formula	space group	system	experiment	theory	remark	result
AgGaTe2	R3m	-	AgGaTe2 (I-42d): volume = 29.51 Å³/atom (diffraction)	PET-OMAD-S (machine-learned potential)	-	cell volume per atom 30.7 Å^3/atom
CH3F	P21/c	pressure: 4 GPa	-	evGW0@r2SCAN	doubtful: the cells may differ in a second way, such as a distortion that only some of them made, so their differences needn't come from the stated change	calculated energy gap 11.68 eV
InGa2BSb4	P-4m2	-	-	PET-OMat-S (machine-learned potential)	-	cell volume per atom 28.2 Å^3/atom
Ti5Ge2Si3	P2/m	pressure: 3 GPa	-	PBEsol	-	cell volume per atom 14.3 Å^3/atom